DFT results

| crystal | space group | system | theory | remark | calculated band gap [eV] | experiment |
|---|---|---|---|---|---|---|
| Al1 Sb1 | - | - | PBE | - | 1.21 | band gap = 1.63 eV (300 K) |
| Al1 B1 N2 | Cm | - | GLLB-SC | - | 6.83 | - |
| Cl1 Na1 | - | - | PBE | - | 5.02 | band gap = 8.5 eV (Cl1 Na1 type) |
| delafossite AgRhO2 | - | - | PW91 | - | 0.50 | optical gap = 1.7 eV (the onset of absorption, at an unstated temperature, by diffuse reflectance, on a powder in KBr) |
| rock-salt NaF | Fm-3m | +2% uniaxial strain along [111] | r2SCAN+D3(BJ) | - | 7.26 | unstrained NaF (Fm-3m): band gap = 11.5 eV |
| marcasite-type OsAs2 | - | - | HSE06 | - | 1.32 | band gap = 0.9 eV (powder, 300 K, optical reflectance) |
| C1 N2 Nb1 Zr2 | I4mm | - | LDA | - | 0.00 | - |
| cubic KZnF3 | - | - | PBE0@PBE | - | 7.20 | - |
| As2 Ge1 Mg1 | P3m1 | - | HSEsol | - | 0.00 | - |
| Cl1 Cs1 | P63/mmc | - | HSE06 | - | 5.65 | Cl1 Cs1 (Pm-3m): band gap = 8.3 eV |
| Cd3 Mg1 Te4 | P-43m | - | PBEsol | - | 1.06 | - |
| delafossite YCuO2 | R-3m | - | HSEsol | - | 3.94 | YCuO2 (phase not stated): optical gap = 3.5 eV |
| YNiSb | F-43m | +3.6% biaxial strain in the (001) plane, other dimensions held | LDA+SOC | doubtful: the gap is so narrow that the bands may be crossed or inverted | 0.11 | - |
| ScAlGaN3 | P3m1 | - | HSE06 | - | 2.57 | - |
| Al2 As1 P1 | P3m1 | - | revTPSS | - | 1.79 | - |
| Al1 B1 P2 | P3m1 | - | PBE | - | 0.48 | - |